Simulation summary

| Formula | Space group | System | experiment | Theory | Remark | Result |
|---|---|---|---|---|---|---|
| CsSrCaO$_{6}$I | R3 | - | - | SevenNet-0 (machine-learned potential) | - | shear modulus (Hill average) 26.44 GPa; Young's modulus (Hill average) 69.73 GPa; elastic constant C11 107.5 GPa; elastic constant C12 52.24 GPa; elastic constant C13 40.40 GPa; elastic constant C33 97.89 GPa |
| Nb$_{8}$CN$_{4}$ | P4/mmm | Si$_{\mathrm{C}}$, substituted fraction x = 1/4 | - | HSEsol | - | density of states within about 0.4 eV of the Fermi level 0.505 states/eV per atom |
| Pt$_{2}$S$_{3}$Se | - | sheet | - | HSE06 | - | ionization potential 6.8 eV |
| Zr8GaCo3 | P422 | - | - | TM | - | volume 18 Å³/atom |
| MgSe$_{2}$ | C2/m | (010) surface plane, 8.9 Å thick | - | HISS+SOC | - | calculated band gap 1.2 eV |
| Ba$_{2}$Si | Pnma | (010) surface plane, 5.3 Å thick | - | PBEsol | - | surface energy 0.4 J/m2 |
| Mg$_{3}$Pt$_{12}$Ge | P4/mmm | Mg$_{\mathrm{Pt}}$ (q = 0) (site 3 of 5), 32-atom simulation cell | - | r²SCAN+D3(BJ)-ATM | - | density of states within about 0.4 eV of the Fermi level 0.602 states/eV per atom |
| Ru$_{4}$NiSi$_{5}$ | C2/m | (100) surface plane, 11.7 Å thick | - | TM | - | work function 4.9 eV |
| Ta2NbW3 | Cmmm | neutral W-on-Ta antisite (site 2 of 3), 36-atom cell, from the pure elements | - | LDA | doubtful: it includes the strain energy of another functional's geometry | formation energy 0.1 eV |
| Nb2CrFe3 | P63/mmc | (10-10) surface, 12.5 Å film | - | BEEF-vdW | doubtful: it includes the strain energy of another functional's geometry | surface energy 2.9 J/m2 |
| SrPt$_{4}$Ge$_{12}$ | Im$\bar{3}$ | - | - | r2SCAN | - | density of states within about 0.4 eV of the Fermi level 0.470 states/eV per atom |
| La$_{3}$As$_{2}$S | Immm | - | - | HSE06 | doubtful: it includes the strain energy of another functional's geometry | formation energy -2.0 eV/atom |
| Y$_{5}$PtZn$_{4}$ | P4/mmm | (101) surface plane, 13.8 Å thick | - | HSE06 | - | density of states within about 0.2 eV of the Fermi level 0.719 states/eV per atom |
| BaCaAu$_{2}$ | Fm$\bar{3}$m | (110) surface plane, 8.0 Å thick | - | LDA | doubtful | density of states within about 0.2 eV of the Fermi level 0.691 states/eV per atom |
| LiSc2NbO6 | R3 | W substituting for Nb, 1 in 4 | - | HSE06 | - | calculated widest gap near the Fermi level 3.615 eV; calculated gap between filled and empty levels 1.608 eV; net spin moment of the cell 1 μB |
| BaScCuSe$_{3}$ | P2$_{1}$/m | - | - | PBEsol | doubtful: the gap is so narrow that the bands may be inverted | electron effective mass 0.50 m_e |
| Ga$_{7}$Te$_{10}$ | R32 | - | a = 14.323, c = 17.855 Å (diffraction) | HSE06 | - | lattice constant a 14.63 Å; lattice constant c 18.04 Å |
| Ba$_{3}$W$_{2}$O$_{9}$ | R$\bar{3}$c | Ga$_{\mathrm{W}}$, substituted fraction x = 1/4 | - | PBEsol | - | substitution energy 8.6 eV |
| Ti$_{2}$NbGe$_{6}$ | C222 | (001) surface plane, 20.2 Å thick | - | vdW-DF2 | doubtful: it includes the strain energy of another functional's geometry | surface energy 1.0 J/m2 |
| AcOBr | P4/nmm | Se$_{\mathrm{Br}}$, x_Se = 25% | - | HSE06 | - | calculated widest gap near the Fermi level 3.311 eV; calculated gap between filled and empty levels 1.011 eV; net spin moment of the cell 1 μB; largest spin moment on one atom 0.488 μB |
| SrRhZnIn | R3m | neutral In-on-Rh antisite, 32-atom cell, from the pure elements | - | r²SCAN+SOC | doubtful: it includes the strain energy of another functional's geometry | formation energy 0.7 eV |
| TiAg4 | C2/m | - | - | HLE17 | - | density of states within about 0.4 eV of the Fermi level 0.845 states/eV per atom |
| Ru2CoAl2 | I4/mmm | - | - | PBEsol | - | density of states within about 0.2 eV of the Fermi level 0.830 states/eV per atom; spin polarisation near the Fermi level -25.99 %; largest spin moment on one atom 1.917 μB |
| AgCu$_{19}$ | P$\bar{1}$ | Ni$_{\mathrm{Cu}}$ (site 9 of 10), substituted fraction x = 1/38 | - | MS1 | doubtful: it includes the strain energy of another functional's geometry | substitution energy 0.1 eV |
| Cu2SiSeTe2 | Cmc21 | - | - | PBEsol | - | volume 24 Å³/atom |
| Ca$_{2}$LaIn$_{9}$ | P4/mmm | Sc$_{\mathrm{Ca}}$, substituted fraction x = 1/4 | - | WC | - | density of states within about 0.4 eV of the Fermi level 0.506 states/eV per atom |
| YSeF | P-6m2 | Zr substituting for Y, 1 in 8 | - | HISS | doubtful | net spin moment of the cell 1 μB |
| Sr$_{2}$CuAgZn | Cm | - | - | r2SCAN | - | volume 26 Å³/atom |
| Pd$_{5}$AuAg$_{2}$ | Pbam | Au$_{\mathrm{Pd}}$ (q = 0) (site 1 of 3), 32 atoms per supercell, pure elements as reference | - | PBEsol | - | formation energy -0.1 eV |
| InGaAlAs$_{3}$ | P3m1 | - | - | SOGGA | - | calculated gap between filled and empty levels 0.177 eV |
| ReFeP | Pnma | (010) surface plane, 7.5 Å thick | - | LDA | - | magnetic moment 0.3 μB/atom |
| Mg$_{3}$IrAu$_{2}$ | P4/mmm | Cd$_{\mathrm{Mg}}$ (next to 4 Au, 4 Ir and 6 Mg), substituted fraction x = 1/12 | - | PBEsol | - | density of states within about 0.4 eV of the Fermi level 0.310 states/eV per atom |